Computed values

We ran r2SCAN meta-GGA on sulvanite-type Cu3TaSe4 (P-43m) and found that its average volume per atom is 22.8 Å^3/atom.
When Na2Zn3PdCl12 (P-31m) is calculated with rev-vdW-DF2, the average volume per atom is 22.6 Å^3/atom.
As measured, Pd3Tl (I4/mmm) has a volume of 16.11 Å³/atom (diffraction). When Pd3Tl (R-3m) is calculated with r2SCAN meta-GGA, the average volume per atom is 16.6 Å^3/atom.
As measured, KZn4P3 (R-3m) has a volume of 20.19 Å³/atom (200 K, diffraction). When KZn4P3 (R-3m) is calculated with r2SCAN+rVV10, the average volume per atom is 19.6 Å^3/atom.
When BaInGeH (P3m1) is calculated with r2SCAN+rVV10, the average volume per atom is 24.2 Å^3/atom.
When NpO3 (I4/mcm) is calculated with r2SCAN meta-GGA, the average volume per atom is 17.1 Å^3/atom.
We ran r2SCAN meta-GGA on LaNiSb (P63/mmc) and found that its average volume per atom is 23.8 Å^3/atom.
When LaYS2 (R-3m) is calculated with r2SCAN meta-GGA, the average volume per atom is 23.2 Å^3/atom.
We ran vdW-DF3-opt2 on InAsO3 (R-3) and found that its average volume per atom is 15.2 Å^3/atom.
We ran r2SCAN+rVV10 on Ba2Au (P6_3mc) and found that its average volume per atom is 48.8 Å^3/atom.
We ran GGA-PBE on Pd4ZnGa2Al (P4/mmm) and found that its average volume per atom is 14.7 Å^3/atom.
When Ta5Ni6Sn6 (P31m) is calculated with r2SCAN meta-GGA, the average volume per atom is 17.4 Å^3/atom.